Simulation summary

Formula	Symmetry	Case	Theory	Mean atomic volume [Å^3/atom]	expt.
CaCu5-type LaCo5	-	(0001)-plane biaxial strain: -1%	CHGNet 0.3.0 (machine-learned potential)	14.4	unstrained LaCo5 (P6/mmm): volume = 14.96 Å³/atom (diffraction)
TiNbCo6	P4/mmm	uniaxial [001] strain of +1%	PBEsol	11.2	-
In3P2As	I-4m2	-	PBE	27.3	-
Mo2S3Te	P3m1	+1.5% uniaxial strain along [0001]	LDA	18.8	-
Ba2CuWO6	Fm-3m	-	PET-OMat-S (machine-learned potential)	13.9	Ba2CuWO6 (I4/m): volume = 13.37 Å³/atom (diffraction)
SrAl2TiO6	Imm2	-	MACE-MPA-0 (machine-learned potential)	10.4	-
LiMg2Ag	Fm-3m	-	PBE	18.6	-
hcp cadmium	-	under 4 GPa	PBEsol	19.8	Cd (P63/mmc) at ambient pressure: volume = 21.59 Å³/atom (diffraction)
ordered Hf0.5Zr0.5O2	P-4m2	(001)-plane biaxial strain: +0.8%	LDA	10.8	-
BaSrMnWO6	F-43m	-	PBEsol	13.2	-
ordered Hg0.5Zn0.5Te	R3m	-	r2SCAN	31.8	-
Co4GeSi3	P21	+3.6% uniaxial strain along [010]	SevenNet-l3i5 (machine-learned potential)	12.2	-